Calculated properties

Nb (Fd-3m) by HSE06 => volume 18.5 Å³ per atom [measured: Nb (Im-3m): volume = 18.07 Å³/atom (diffraction)]
NaMg$_2$AlSeS$_3$ (Cm), +2% biaxial strain in the (010) plane by HSE06 => computed band gap 3.99 eV
Ag$_3$TlZrS$_4$ (P-43m), +0.5% biaxial strain in the (001) plane by HSE06 => volume 28.1 Å³ per atom
Fe2Pt2Ni3 (Cmmm), +1% uniaxial strain along [100], other dimensions held by BEEF-vdW => density of states within about 0.2 eV of the Fermi level 1.082 states/eV per atom, spin polarisation near the Fermi level -59.93 %, largest spin moment on one atom 2.676 μB
Y$_2$O$_2$Te (I4/mmm), +2% biaxial strain in the (110) plane by rSCAN => hole mass (harmonic mean over directions) 0.437 m_e, energy relative to the unstrained cell 8.046 meV/atom, mean in-plane stress, positive in tension 3.335 GPa
C$_{10}$H$_6$Cl$_2$AgI$_4$N$_2$ (P-1) by r²SCAN+D3(BJ) => density of states within about 0.4 eV of the Fermi level 0.114 states/eV per atom
MnPtCu$_2$ (P4/mmm) by mTASK => net magnetic moment 1.19 μB per atom
Ag2CdSnTeS2Se (Cm), -1.2% uniaxial strain along [010] by PET-MAD-S 1.6+D3(BJ) (machine-learned potential) => energy relative to the unstrained cell 0.500 meV/atom, uniaxial stress, positive in tension -0.476 GPa